Simulation summary

According to MACE-MPA-0+D3(BJ) (machine-learned potential), Mg7MnO8 (P4/mmm) (uniaxially strained by +1% along [110]) has a volume of 9.7 Å³/atom.

As measured, C6H9FO4 (P212121) at ambient pressure has a volume of 8.98 Å³/atom (150 K, diffraction). At the HSE06+D3(BJ) level, C6H9FO4 (P212121) (at 2 GPa) shows a volume of 7.9 Å³/atom.

At the DFT (PBEsol) level, NbWFe2Co8 (P-4m2) shows a volume of 11.4 Å³/atom.

At the r2SCAN meta-GGA level, Al4NP2As (Pmm2) shows a volume of 17.9 Å³/atom.

According to CHGNet 0.3.0 (machine-learned potential), Ta6CrMo5 (Immm) (+3% (010) biaxial strain) has a volume of 16.8 Å³/atom.

According to DFT (PBEsol), C14H18Br2At2N2 (P-1) (uniaxially strained by -0.75% along [100]) (remark: doubtful: the cell isn't fully relaxed) has a volume of 13.2 Å³/atom.

According to MS-PBEl, VPtGe (P21/m) has a volume of 14.4 Å³/atom.

According to r2SCAN meta-GGA, CdTaNi2 (P4/mmm) has a volume of 14.9 Å³/atom.

At the PET-OMat-S (machine-learned potential) level, V6Ru7 (R-3m) (uniaxially strained by +1.5% along [0001]) shows a volume of 13.7 Å³/atom.

According to PBEsol+D3, Cs3SO4F (P-43m) has a volume of 22.2 Å³/atom.

According to r2SCAN meta-GGA, Cd5BeSSe5 (P3m1) has a volume of 26.5 Å³/atom.

At the DFT (PBEsol) level, DyRuNi (Imma) (-3.6% (100) biaxial strain) shows a volume of 15.3 Å³/atom.